Calculated properties

| Compound | Symmetry | Case | Theory | Result | experiment |
|---|---|---|---|---|---|
| monoclinic Zr2VCN | C2 | - | r2SCAN | electron-phonon coupling constant λ 0.413; conduction-electron mean free path at 300 K 3.848 nm | - |
| orthorhombic Ga3Al2AsBi4 | Imm2 | on the lattice of Ga3Al2AsSb4 | PBEsol | electronic DOS in a window of about ±0.2 eV centered on the Fermi energy 0.045 states/eV per atom | - |
| InGa2AlP4 | P-42m | +1% biaxial strain in the (001) plane | GFN1-xTB (tight binding) | ΔE vs. the undeformed cell 1.389 meV atom⁻¹; ⟨σ∥⟩ (tension positive) 0.962 GPa | - |
| tetragonal LaZr2Ir2 | I4/mmm | - | HSE06 | K0 134 GPa | - |
| rhombohedral Ga2GeS | R-3m | - | PET-OMat-S (machine-learned potential) | formation energy -0.11 eV per atom | - |
| trigonal Ta3TiN2 | P3m1 | - | PET-OMat-S (machine-learned potential) | mean atomic volume 13.2 Å³ per atom | - |
| Ti3Pt2Au | P4/mmm | on the lattice of Sc3Pt2Au | PBEsol+DMFT | largest local d moment surviving at long times in the paramagnet 0.643 μ_B; maximum instantaneous local moment of a d shell 1.740 μ_B; mass enhancement m*/m 1.473 | - |
| monoclinic ScAlO3 | P21/m | - | HSE06+BSE | binding energy of the first direct exciton 1.337 eV; excitation energy of the lowest-lying bright excitonic state 5.700 eV; n_BSE(589 nm) 1.925 | - |
| NiAs-type MgTe | P63/mmc | -1.5% biaxial strain in the (11-20) plane | r2SCAN | mean atomic volume 25.8 Å³ per atom | unstrained MgTe (P63mc): volume = 32.42 Å³/atom (diffraction) |
| orthorhombic Ti2MnB2 | Cmmm | - | SevenNet-0 (machine-learned potential) | lowest q = 0 optical phonon frequency ν_opt (minus sign if imaginary) 183.1 cm^-1 | - |
| MgLa2Hg3 | P4/mmm | - | PBEsol | elastic stiffness coefficient c33 93.73 GPa; elastic stiffness coefficient c44 33.84 GPa; Poisson's ratio from the Hill-averaged bulk and shear moduli 0.323; longitudinal wave velocity of the polycrystalline aggregate 2.889 km/s; polycrystalline transverse sound velocity 1.478 km/s; elastic-constant Debye temperature TD 168.5 K | - |
| rhombohedral HfGe2Si3N8 | R-3m | - | HSE06 | calculated bandgap 2.35 eV | - |